First-principles data

Compound	Symmetry	Case	Functional	Remark	Highest Γ-point phonon frequency [cm⁻¹]	expt.
GeSi$_2$	#119	-	PET-OMAD-S (machine-learned potential)	without LO-TO splitting	474	-
Sb2S2Se	R-3m	-2.25% biaxial strain in the (0001) plane	HSE06+D3	without LO-TO splitting	311	-
W (tungsten)	#223	-1.2% (110) biaxial strain	hybrid DFT (HSE06)	without LO-TO splitting	262	-
Lu$_2$C$_3$N$_6$	#167	keeping the Sc$_2$C$_3$N$_6$ lattice	hybrid DFT (HSE06)	without LO-TO splitting	2402	unstrained Lu2C3N6 (R-3c): highest zone-centre phonon 2080 cm⁻¹ (infrared)
NbMo$_3$	#123	-	DFT (PBEsol)	without LO-TO splitting	274	-
Sr$_2$Ge (distrontium germanide)	#225	-	AM05	without LO-TO splitting	122	-
TiSnPtSe$_6$	#149	-	r2SCAN+rVV10	without LO-TO splitting	239	-
K$_2$PbSTe	#11	shear strain of +2.4% between the [100] and [010] directions	DFT (r2SCAN)	without LO-TO splitting	290	-
CsSrH2F	P4/mmm	at 1.5 GPa	PET-MAD-S 1.6 (machine-learned potential)	without LO-TO splitting	1166	-
Ba$_3$PtO$_4$	#139	(001) plane strained biaxially by +1%, remaining dimensions unchanged	DFT (r2SCAN)	without LO-TO splitting	599	-
Mg$_2$Hg$_2$SSe$_3$	#156	-	DFT (PBEsol)	without LO-TO splitting	344	-
K$_4$H$_2$ClBr	#10	external pressure of 6 GPa	hybrid DFT (HSE06)	without LO-TO splitting	828	-
HfMo$_2$PtS$_8$	#12	-	SevenNet-0 (machine-learned potential)	without LO-TO splitting	335	-
hexagonal delafossite ScCuO$_2$	-	shear strain of +1.12% between the [0001] and [11$\bar{2}$0] directions	DFT (r2SCAN)	without LO-TO splitting	749	-
TiTaGaC	#164	-	DFT (PBEsol)	without LO-TO splitting	700	-
Zn$_2$SnSiAs$_4$	#121	+0.8% (001) biaxial strain	DFT (PBEsol)	without LO-TO splitting	395	-
α-molybdenum ditelluride	-	external pressure of 2 GPa	rev-vdW-DF2	without LO-TO splitting	288	MoTe2 (P63/mmc) at ambient pressure: highest zone-centre phonon 290 cm⁻¹ (micro-Raman)
B3N2P	I-4m2	at 3 GPa	DFT (r2SCAN)	without LO-TO splitting	1061	-
La$_2$Pt$_2$Hg	#71	-	DFT (r2SCAN)	doubtful: it relaxed to a cell whose proportions differ from the given one's by over 8%; without LO-TO splitting	140	-
BaPH	#160	-	PET-MAD-S 1.6 (machine-learned potential)	without LO-TO splitting	2157	-
CuAu-ordered CuInS2	P-4m2	+1% biaxial strain in the (001) plane	WC	without LO-TO splitting	300	unstrained CuInS2 (I-42d): highest zone-centre phonon 328 cm⁻¹ (infrared spectroscopy)
La$_2$Y$_2$O$_4$TeSe	#38	-1% (001) biaxial strain	DFT (r2SCAN)	without LO-TO splitting	587	-
CeFeGe$_3$	#107	uniaxially strained by +2% along [001], zero transverse strain	CHGNet 0.3.0 (machine-learned potential)	without LO-TO splitting	226	-
NaIrTe$_2$	#194	-0.75% (0001) biaxial strain	PBE0	without LO-TO splitting	196	-